When Ti2WO6 in Pnnm is calculated with r2SCAN+U, the E_f is -2.85 eV per atom.

When intermetallic Mn2Co4Ga in R-3m is calculated with r2SCAN meta-GGA, the magnetic moment is 1.81 μB per atom.

We ran r2SCAN meta-GGA on the (010) surface plane of Mo3B4O15 in Pm (remark: may be polar) and found that its surface formation energy is 2.22 J/m^2.

We ran r2SCAN meta-GGA on bismuth thorium protactinium oxide (BiThPaO6) in Imm2 and found that its E_f is -3.28 eV per atom.

When Al2KSbO6 in C2/m is calculated with r2SCAN meta-GGA, the mean atomic volume is 14.3 Å^3/atom.

When KTa50Te10 in I4/m is calculated with r2SCAN meta-GGA, the mean atomic volume is 21.5 Å^3/atom.

We ran diffusion Monte Carlo on cohesion (with LDA's fixed nodes) on SrY2Te4 in C2/m and found that its DMC cohesive energy is 4.76 eV per atom.

We ran r2SCAN meta-GGA on gadolinium indium oxide (Gd3In5O12) in Ia-3d and found that its ρ is 7.33 g/cm³, its decomposition energy ΔE_d (compound minus competing phases) is 82 meV per atom and its cohesive energy (E_coh) is 5.38 eV per atom.

When CoPd2CuGe2 in C2/m is calculated with r2SCAN meta-GGA, the highest magnetic moment on any atom is 1.55 μB, the saturation magnetization is 0.00 T, the abs((N_↑ − N_↓)/(N_↑ + N_↓)) at E_F is 0.00 % and the energy of the lowest non-ferromagnetic order relative to the ferromagnetic state is -27 meV per magnetic atom.

When CdI2-type silicon disulfide is calculated with r2SCAN+rVV10, the mean atomic volume is 18.3 Å^3/atom. Experiment gives SiS2 (I-42d) a volume of 21.34 Å³/atom (diffraction).

When titanium gallium silicide (TiGa3Si2) in Cmmm is calculated with r2SCAN meta-GGA, the magnetic moment is 0.00 μB per atom.

We ran HSE06 hybrid DFT on lithium aluminum hydride in Pnma and found that its theoretical direct gap E_g^dir is 4.86 eV.